DFT results

Within SevenNet-0 (machine-learned potential), Mo3Ni (space group Pm-3m) is found to have a ΔH$_f$ of 0.03 eV atom⁻¹.
In the lab, HfO2 (phase not stated) shows a formation enthalpy of -271.5 kcal/mol (298 K). Within DFT-PBEsol, ferroelectric orthorhombic hafnium dioxide (remark: doubtful: it includes the strain energy of another functional's geometry) is found to have a ΔH$_f$ of -3.64 eV atom⁻¹.
Within DFT (LDA), orthorhombic titanium chromium silicide TiCr$_2$Si$_6$ (space group C222, no. 21) (remark: doubtful: it includes the strain energy of another functional's geometry) is found to have a ΔH$_f$ of -0.40 eV atom⁻¹.
Within PET-OMat-S (machine-learned potential), Bi3AsSb4Se6Te6 (space group Pm) (remark: doubtful: it includes the strain energy of another functional's geometry) is found to have a ΔH$_f$ of -0.20 eV atom⁻¹.
rhombohedral NaAgClBr (space group R3m, no. 160) was studied in DFT (LDA) (remark: doubtful: it includes the strain energy of another functional's geometry), where its ΔH$_f$ equals -1.13 eV atom⁻¹.
In2GaAlO6 (space group R-3) was studied in DFT-PBE (remark: doubtful: it includes the strain energy of another functional's geometry), where its ΔH$_f$ equals -1.85 eV atom⁻¹.
Within PET-OMat-S (machine-learned potential), Sc4Fe3CoRh4 (space group P2/m) is found to have a ΔH$_f$ of -0.53 eV atom⁻¹.
Ba2TiVS6 (space group P-3m1) was studied in SevenNet-0 (machine-learned potential), where its ΔH$_f$ equals -1.54 eV atom⁻¹.
rhombohedral indium aluminum gallium oxide InAl$_2$GaO$_6$ (space group R3, no. 146) was studied in MACE-MPA-0+D3(BJ) (machine-learned potential), where its ΔH$_f$ equals -2.56 eV atom⁻¹.
monoclinic Sn$_2$GeSe$_6$ (space group C2/m, no. 12) was studied in rev-vdW-DF2, where its ΔH$_f$ equals -0.25 eV atom⁻¹.
A free-standing 2D crystal of molybdenum tungsten sulfide MoW$_3$S$_8$ was studied in DFT-PBEsol, where its ΔH$_f$ equals -0.92 eV atom⁻¹.
MnFe3 (space group Pm-3m) was studied in DFT (r2SCAN) (remark: doubtful), where its ΔH$_f$ equals 0.67 eV atom⁻¹.
Measurements on MnSi (P213) find a formation enthalpy of -0.30375 eV/atom. Within DFT-PBEsol, B20 manganese monosilicide (space group P2$_1$3, no. 198) is found to have a ΔH$_f$ of -0.57 eV atom⁻¹.
Within DFT-PBE, NiPb3P4 (space group I-42m) is found to have a ΔH$_f$ of 0.08 eV atom⁻¹.
Within LAK, orthorhombic Lu-Pt-In-Sn compound Lu$_3$Pt$_3$InSn$_2$ (space group Amm2, no. 38) (remark: doubtful: it includes the strain energy of another functional's geometry) is found to have a ΔH$_f$ of -1.05 eV atom⁻¹.
orthorhombic W$_2$MoGe$_2$Si$_4$ (space group Imm2, no. 44) was studied in DFT (r2SCAN) (remark: doubtful: it includes the strain energy of another functional's geometry), where its ΔH$_f$ equals -0.20 eV atom⁻¹.
In experiments on AgGaTe2 (I-42d), the formation enthalpy is -140.2 kJ/mol. Within DFT (LDA), tetragonal silver gallium telluride (AgGaTe$_2$) (space group I$\bar{4}$2d, no. 122) (remark: doubtful: it includes the strain energy of another functional's geometry) is found to have a ΔH$_f$ of -0.20 eV atom⁻¹.
cubic iridium diselenide (IrSe$_2$) (space group Pa$\bar{3}$, no. 205) was studied in SCAN (remark: doubtful: it includes the strain energy of another functional's geometry), where its ΔH$_f$ equals -0.24 eV atom⁻¹.
rhombohedral lanthanum scandium yttrium oxide LaScY$_2$O$_6$ (space group R3, no. 146) was studied in SevenNet-0 (machine-learned potential), where its ΔH$_f$ equals -3.50 eV atom⁻¹.
Within PET-OMat-S+D3(BJ) (machine-learned potential), a free-standing 2D crystal of rhombohedral SnP$_2$S$_6$ (space group R3, no. 146) (1-layer-thick film) is found to have a ΔH$_f$ of -0.35 eV atom⁻¹.
Experiment gives Na2SeO3 (P21/c) a formation enthalpy of -958.6 kJ/mol, or -1.656 eV/atom (298 K). Within MACE-MPA-0+D3(BJ) (machine-learned potential), trigonal sodium selenite (Na$_2$SeO$_3$) (space group P321, no. 150) is found to have a ΔH$_f$ of -1.63 eV atom⁻¹.
Within vdW-DF-C09, trigonal InBPAs (space group P3m1, no. 156) (remark: doubtful: it includes the strain energy of another functional's geometry) is found to have a ΔH$_f$ of 0.15 eV atom⁻¹.
orthorhombic indium gallium telluride In$_3$GaTe$_4$ (space group Cmcm, no. 63) was studied in DFT-PBE, where its ΔH$_f$ equals -0.29 eV atom⁻¹.
Within DFT-PBE, cubic lanthanum yttrium aluminum oxide LaY$_3$Al$_4$O$_{12}$ (space group Im$\bar{3}$m, no. 229) is found to have a ΔH$_f$ of -3.23 eV atom⁻¹.
orthorhombic magnesium cadmium zinc oxide MgCdZn$_2$O$_4$ (space group Amm2, no. 38) was studied in DFT (r2SCAN) (remark: doubtful: it includes the strain energy of another functional's geometry), where its ΔH$_f$ equals -1.76 eV atom⁻¹.
rhombohedral RbLuOS (space group R3m, no. 160) was studied in DFT-PBEsol (remark: doubtful: it includes the strain energy of another functional's geometry), where its ΔH$_f$ equals -2.31 eV atom⁻¹.
When OsGa3 (P42/mnm) is measured, the formation enthalpy is -110 kJ/mol, or -0.284 eV/atom (298 K, direct synthesis calorimetry). tetragonal Os-Ga compound OsGa$_3$ (space group P4$_2$/mnm, no. 136) was studied in SevenNet-l3i5 (machine-learned potential), where its ΔH$_f$ equals -0.26 eV atom⁻¹.
trigonal WMoSeTe$_2$S (space group P3m1, no. 156) was studied in rev-vdW-DF2, where its ΔH$_f$ equals -0.43 eV atom⁻¹.
trigonal hafnium titanium nitride HfTi$_2$N$_3$ (space group P$\bar{3}$m1, no. 164) was studied in AM05 (remark: doubtful: it includes the strain energy of another functional's geometry), where its ΔH$_f$ equals -2.02 eV atom⁻¹.
Within PET-OMAD-S+D3(BJ) (machine-learned potential), trigonal Sn$_3$GeS$_7$Se (space group P3m1, no. 156) is found to have a ΔH$_f$ of -0.50 eV atom⁻¹.
Within WC, Hg3ZnSe2TeS (space group Pm) (remark: doubtful: it includes the strain energy of another functional's geometry) is found to have a ΔH$_f$ of -0.23 eV atom⁻¹.
Experiment gives ZrN (Fm-3m) a formation enthalpy of -368.2 kJ/mol (cubic, 298 K). rocksalt zirconium mononitride (space group Fm$\bar{3}$m, no. 225) was studied in rev-vdW-DF2 (remark: doubtful: it includes the strain energy of another functional's geometry), where its ΔH$_f$ equals -1.94 eV atom⁻¹.